Simulation summary

Compound  Symmetry  measured  Theory  Volume [Å³ per atom]
cubic KCdF3  Pm-3m  KCdF3 (Pnma): volume = 16.13 Å³/atom (diffraction)  PBEsol+D3(BJ)  16